## Sc$_3$As$_2$ (space group R-3m, No. 166)
r2SCAN meta-GGA results
lowest optical phonon at the zone centre (negative if imaginary): 98.30 cm⁻¹

## iron platinum (space group Amm2, No. 38)
OFR2 results
formation energy: -0.13 eV per atom
lab value: FePt (P4/mmm): formation enthalpy -45.9 kJ/mol, or -0.238 eV per atom (give or take 0.02)

## Cs2PbBr4 (space group C2/m)
DFT (PBEsol) results
remark: doubtful
hole mass (harmonic mean over directions): 1.824 m_e

## WY$_6$O$_{12}$ (space group R-3, No. 148), uniaxially strained by +2.4% along [0001]
r2SCAN meta-GGA results
volume: 13.7 Å³ per atom
lab value: unstrained WY6O12 (R-3): volume 13.48 Å³/atom (diffraction)

## ScGaO3 (space group C2/m)
r2SCAN meta-GGA results
mean electron effective mass: 0.42 electron masses

## GaNiPt$_2$ (space group P4/mmm, No. 123), [001], [100] shear strain component = +4.5%
r2SCAN meta-GGA results
lowest optical phonon at the zone centre (negative if imaginary): 67.48 cm⁻¹

## MgCd2S3 (space group P3m1)
MACE-MPA-0 (machine-learned potential) results
volume: 25.2 Å³ per atom

## Ti$_2$As (space group P-62m, No. 189)
DFT (PBEsol) results
volume: 15.6 Å³ per atom

## AgGaS2 (space group Cc)
DFT-LDA results
formation energy: -0.58 eV per atom
lab value: AgGaS2 (I-42d): formation enthalpy -302.8 kJ/mol (298 K, EMF)

## CGeSi4 (space group P3m1)
HSE06 hybrid DFT results
shear modulus (Hill average): 73.08 GPa
Young's modulus (Hill average): 178.8 GPa
elastic constant C11: 194.0 GPa
elastic constant C12: 57.00 GPa
elastic constant C13: 51.24 GPa
elastic constant C33: 271.1 GPa

## ZnAg$_2$SiSe$_3$S (space group Pmn2$_1$, No. 31)
DFT (PBEsol) results
volume: 22.6 Å³ per atom

## K$_2$HOCl (space group P2$_1$/m, No. 11), uniaxially strained by -1% along [001]
sX-LDA results
calculated smallest direct gap: 5.072 eV

## NbRbSe$_3$ (space group Cmc2$_1$, No. 36), ε$_{biax}$ = +2% in the (001) plane
r2SCAN meta-GGA results
longest distance from Se to its first shell of neighbours: 2.910 Å
strain normal to the (001) plane: -0.260 %

## PbRh$_2$Y$_2$Si (space group Imma, No. 74)
PET-OMat-S (machine-learned potential) results
shear modulus (Hill average): 43.78 GPa
Young's modulus (Hill average): 111.3 GPa
highest zone-centre vibration of the computed cell: 307.5 cm⁻¹
energy of mixing from YRhSi and YRhPb in the P4/nmm structure: 58.31 meV/atom
Poisson's ratio (Hill average): 0.271
longitudinal speed of sound in a polycrystal: 4.170 km/s

## lithium hexafluorotitanate (space group P-31m, No. 162)
vdW-DF2 results
elastic Debye temperature: 548.7 K

## TaAlMg$_2$O$_6$ (space group Fm-3m, No. 225)
SevenNet-0 (machine-learned potential) results
volume: 11.1 Å³ per atom

## MoNiP$_2$ (space group P6$_3$/mmc, No. 194)
r2SCAN+rVV10 results
density of states within about 0.2 eV of the Fermi level: 0.267 states/eV per atom

## TiNb2Ru5Al2 (space group P4/mmm)
SOGGA results
density of states within about 0.2 eV of the Fermi level: 0.437 states/eV per atom

## NiSc (space group Pm-3m, No. 221)
r2SCAN+rVV10 results
density of states within about 0.2 eV of the Fermi level: 0.647 states/eV per atom
mean Fermi velocity: 6.100 10⁵ m/s

## RuIrGeSi (space group P4mm)
r2SCAN+SOC results
volume: 13.5 Å³ per atom

## Mn$_2$VNb (space group Cmmm, No. 65)
SG4 results
volume: 12.7 Å³ per atom

## Ba$_6$SiGeO$_2$ (space group Imm2, No. 44), at a pressure of 2 GPa
HISS results
calculated band gap: 0.35 eV

## AlIrNiTi (space group F-43m, No. 216), at a pressure of 8 GPa
BEEF-vdW results
remark: without LO-TO splitting
highest zone-center phonon frequency: 329 cm⁻¹

## zircon (ZrSiO$_4$)
r2SCAN meta-GGA results
mean lattice thermal conductivity at 300 K: 22.47 W/(m K)
lattice thermal conductivity across the c axis at 300 K: 21.33 W/(m K)
lattice thermal conductivity along the c axis at 300 K: 24.75 W/(m K)
mean lattice thermal conductivity at 300 K with a single isotope of each element: 22.94 W/(m K)
lab value: thermal conductivity 5.02 W/(m K) (zircon, ceramic, 298 K), thermal conductivity 0.0401 W/(cm K) (zircon, single crystal, in the basal plane, 318.7 K, natural crystal with some impurity), thermal conductivity 4.05 W/(m K) (zircon, single crystal, along c, 311 K, natural mineral, high vacuum apparatus)

## Zr$_2$Y$_2$GeSi (space group P4mm, No. 99)
SOGGA11 results
density of states within about 0.2 eV of the Fermi level: 0.739 states/eV per atom

## boron monoselenide (space group R-3m, No. 166), ε$_{biax}$ = -0.8% in the (0001) plane
rev-vdW-DF2 results
energy relative to the unstrained cell: 1.810 meV/atom
mean in-plane stress, positive in tension: -2.212 GPa

## Cu$_3$Rh (space group P-6m2, No. 187)
r2SCAN meta-GGA results
density of states within about 0.2 eV of the Fermi level: 0.675 states/eV per atom
mean Fermi velocity: 4.652 10⁵ m/s
Drude plasma energy (mean over directions): 7.194 eV
Drude plasma energy (in the basal plane): 7.700 eV
Drude plasma energy (along c): 6.056 eV
resistivity times mean free path, ρλ (mean over directions): 7.008 10⁻¹⁶ Ω m²

## baddeleyite-type TaNO
r2SCAN meta-GGA results
remark: doubtful: two programs disagree under PBEsol
mean distance to the nearest neighbour: 2.022 Å

## AlNaSe$_2$ (space group C2/c, No. 15), ε$_{biax}$ = -0.8% in the (001) plane
DFT-LDA results
remark: doubtful: it relaxed to a cell whose proportions differ from the given one's by over 8%
energy relative to the unstrained cell: 0.400 meV/atom
mean in-plane stress, positive in tension: -0.352 GPa

## BaAlAgGe2 (space group I-4m2), on the lattice of BaMgAgGe2
HISS+SOC results
calculated band gap: 0.00 eV

## In$_3$BP$_3$As (space group Cm, No. 8)
HISS results
volume: 21.8 Å³ per atom

## RuNO2F6 (space group Cmmm), at 6 GPa
DFT-LDA results
largest spin moment on one atom: 1.448 μB